Within MACE-MPA-0 (machine-learned potential), a neutral O vacancy (VO) in lithium gold oxide (LiAuO) (space group Cmme, #67) (pure-element reservoirs, 24-atom supercell) is found to have an energy of formation of 2.41 eV.

Within DFT (PBE), Zr6C5N (space group P-31m, #162) is found to have a density of states N(E) averaged over approximately EF ± 0.4 eV of 0.264 states/eV per atom.

Within DFT (r2SCAN), the (100) facet of strontium gallium tantalum oxide (Sr2GaTaO6) (space group I4/m, #87) (8.3 Å thick film) is found to have an E_surf of 1.45 J/m².

A neutral In antisite on the Ag site (InAg) in CuAl2-type AgIn2 (24-atom supercell) was studied in DFT (PBE), where its density of states N(E) averaged over approximately EF ± 0.4 eV equals 0.390 states/eV per atom.

Se substituting for Cl in CsRbCl2 (space group P4/mmm) (1 in 16) was studied in DFT (PBEsol) (remark: doubtful), where its maximum atom-resolved spin moment equals 0.487 μ_B.

As measured, BeSe (F-43m) has a = 5.139 Å (sphalerite, 298 K). Within DFT (PBEsol), zinc-blende BeSe (space group F-43m) is found to have an a-axis length of 5.129 Å.

Within DFT (PBEsol), the (11-20) facet of Hf2CN (space group R-3m, #166) (8.0 Å thick film) is found to have an E_surf of 3.49 J/m².

Substitutional Mn on the vanadium site (Mn_V) in iron vanadium nitride (Fe2VN3) (space group P3m1, #156) (on 1 of 4 sublattice sites) was studied in DFT (PBEsol), where its a-axis length equals 2.983 Å, its c equals 7.370 Å, its mean dopant–neighbour distance over the 4 closest atoms equals 1.850 Å and its relative change in volume per atom equals -1.038 %.

Experimentally, bulk Ta2O5 (phase not stated) has a band gap of 3.9 eV. Within DFT (PBEsol), the (010) surface of Ta2O5 (space group Cmmm) (19.7 Å film) is found to have a theoretical electronic band gap of 0.89 eV.

ordered Cs0.5K0.5Br (space group R-3m, #166) was studied in DFT (PBEsol), where its electron effective mass equals 0.38 m_e.

Within PET-OMAD-S (machine-learned potential), the (010) facet of platinum palladium nickel silicide (PtPd2Ni3Si3) (space group Amm2, #38) (21.3 Å thick film) is found to have an E_surf of 1.95 J/m².

Within SevenNet-0 (machine-learned potential), PtNiAl2 (space group I4/mmm) is found to have an atomic volume of 13.4 Å3/atom.

ordered Zr0.5Ti0.5Si2 (space group Amm2, #38) was studied in DFT (PBEsol), where its a-axis length equals 3.607 Å, its lattice parameter b equals 3.593 Å and its c equals 14.02 Å.

Within PBE+D3(BJ), a sheet of Mo2SSe2Te (space group P21/m) (1 layer) is found to have a cleavage energy of 0.49 J/m².

B substituting for C (site 2 of 2) in Pb3C2Ge (space group P3m1) (12.5% B) was studied in DFT (r2SCAN), where its density of states N(E) averaged over approximately EF ± 0.4 eV equals 0.174 states/eV per atom.

A (100) thin film of NbSiAs (thickness ~10 Å, Sn replacing the outermost As atoms) was studied in DFT (PBE), where its work function φ equals 4.39 eV.

The (11-20) facet of Ag-Cu-Al compound AgCuAl2 (space group P-6m2, #187) (8.5 Å thick film) was studied in r2SCAN+SOC, where its density of states N(E) averaged over approximately EF ± 0.2 eV equals 0.324 states/eV per atom.

Within revPBE, the (11-20) surface of PbSnSSe (space group R3m) (8.4 Å film) is found to have a theoretical electronic band gap of 0.95 eV.

the Ir-Cu-Al compound IrCuAl2 (space group P6_3mc, #186) was studied in DFT (PBEsol) (remark: without LO-TO splitting), where its ω_max(Γ) equals 387 1/cm.

Within DFT (r2SCAN), Pb substituting for In in InAl3C3 (space group P-6m2) (1 in 4) is found to have a density of states N(E) averaged over approximately EF ± 0.4 eV of 0.233 states/eV per atom.

A neutral Ti vacancy (VTi) (site 3 of 3) in niobium titanium silicide (NbTi3Si4) (space group Pmmm, #47) (32-atom supercell) was studied in DFT (PBEsol), where its density of states N(E) averaged over approximately EF ± 0.4 eV equals 0.632 states/eV per atom.

In the lab, Co (Fm-3m) shows a bulk modulus of 182 GPa (300 K). Within DFT (PBEsol), beta-Co is found to have a bulk modulus K of 232 GPa.

Neutral interstitial O (O_i) in beta-Sn3N4 (nitrogen-rich, 28 atoms/cell) was studied in MACE-MPA-0 (machine-learned potential), where its energy of formation equals 0.17 eV.

Within DFT (PBE), a neutral Al vacancy (VAl) (next to 1 As and 3 P) in ordered AlP0.8As0.2 (space group Cm, #8) (30-atom supercell) (remark: doubtful: the moment doesn't fit the electron count, so bands are partly filled on this k-mesh) is found to have a net spin magnetization integrated over the cell of 2.625 μ_B and a maximum atom-resolved spin moment of 0.225 μ_B.